According to r2SCAN+rVV10, RbPmMgBr6 in P-31c has a d_NN(Mg–Br) of 2.69 Å, a d_NN(Pm–Br) of 2.87 Å and a d_NN(Rb–Br) of 3.37 Å. At the r2SCAN meta-GGA level, PtNi2Sc5 in I4/mcm, No. 140 shows a Drude plasma frequency of 2.07 eV, a Fermi-surface rms average of v_F of 1.70 ×10⁵ m/s, a ρ·λ of 21.3 ×10⁻¹⁶ Ω m², a ħω_p,min of 1.75 eV, an ω_p,max of 2.21 eV and a ρ × λ (best axis) of 19.0 ×10⁻¹⁶ Ω m². At the r2SCAN meta-GGA level, La2NH3 in C2/m, No. 12 shows a mean La Bader volume of 21.8 Å³, a mean N Bader volume of 18.6 Å³ and a mean H Bader volume of 11.7 Å³. According to r2SCAN meta-GGA, Fe6La12Sb in Im-3, No. 204 has a net magnetic moment μ of 0.0 μB/atom. According to r2SCAN+rVV10, Na6GeI8 in Fm-3m, No. 225 has an effective mass of electrons of 0.55 mₑ. According to r2SCAN meta-GGA, U3RaK4O12 in R-3m, No. 166 has an energy separation between the two highest valence bands of 0.00 eV. According to r2SCAN meta-GGA, Pt4FeNb in C2/m, No. 12 has a saturation magnetization of 0.41 T and a spin polarization at E_F of -17 %. According to r2SCAN shifted to the HSE06 gap, Li2HgP4O12 in P21/c has a direct optical absorption onset E_onset at 1 μm⁻¹ of 5.56 eV, a calculated blueshift of the absorption onset from the bandgap of 0.31 eV, a direct optical absorption onset E_onset at 10 μm⁻¹ of 6.67 eV, a direct absorption coefficient at 589 nm of 0.00 per μm and an ideal solar cell efficiency for a 0.5 μm thick absorber with direct absorption only of 0.0 %. According to r2SCAN meta-GGA, RuHfCaO6 in P-31c, No. 163 has a mean Ru spin magnetic moment including the spin polarization it induces of 1.98 μ_B. At the r2SCAN meta-GGA level, GaZn3Y2 in Pmm2, No. 25 shows a CIELAB lightness L* of 74, an a* coordinate in CIELAB color space of 6, a CIELAB yellow-blue coordinate b* of 13 and a C*_ab of 14. According to r2SCAN meta-GGA, Zn2Ca2Ba in P2_1/m, No. 11 has a Ba 5p electron count per atom (filled states) of 6.0, an occupied Ba 5p band centre relative to E_F of -14.27 eV, a Zn 3d electron count per atom (filled states) of 10 and an occupied Zn 3d band centre relative to E_F of -7.16 eV. In experiments on Sn (I41/amd), the Poisson's ratio is 0.36 and the bulk modulus is 58.2 GPa (cast). In experiments on Sn (tetragonal, I41/amd), the shear modulus is 18.4 GPa. In experiments on Sn (white tin, I41/amd), the density is 7.28 g/cm³ (293 K). In experiments on Sn (β (tetragonal), I41/amd), the Young's modulus is 44 GPa. According to r2SCAN meta-GGA, simple hexagonal tin has a shear elastic modulus of 25.8 GPa, a Young's modulus of 66.8 GPa, a Poisson's ratio of 0.29, a crystallographic density D_x of 7.16 g/cm³, a bulk modulus (K) of 54.0 GPa and a universal anisotropy index (5G_V/G_R + K_V/K_R − 6) of 2.1. According to r2SCAN meta-GGA, In5Sr5Si in P-6m2, No. 187 has a volume per atom of 32 Å³/atom. According to r2SCAN meta-GGA, Al3Zr2Hf2 in P6/mmm, No. 191 has an elastic stiffness C11 of 263 GPa, an elastic stiffness C12 of 45.1 GPa, an elastic stiffness C13 of 57.6 GPa, an elastic stiffness C33 of 224 GPa and an elastic stiffness C44 of 88.7 GPa. According to r2SCAN+rVV10, PtS6Br2 in P-1, No. 2 has a first-neighbor distance r(S–S) of 2.04 Å, a d_NN(Pt–S) of 2.27 Å and a d_NN(Pt–Br) of 2.45 Å. According to r2SCAN+rVV10, La3GeTe2 in Immm has an ε″ (interband, 0.5 eV) of 1.2, an ε″ (interband, 0.75 eV) of 0.40, an ε″ (interband, 1 eV) of 1.6, an ε″ (interband, 1.25 eV) of 5.3, an ε″ (interband, 1.5 eV) of 7.4 and an ε″ (interband, 2 eV) of 6.9.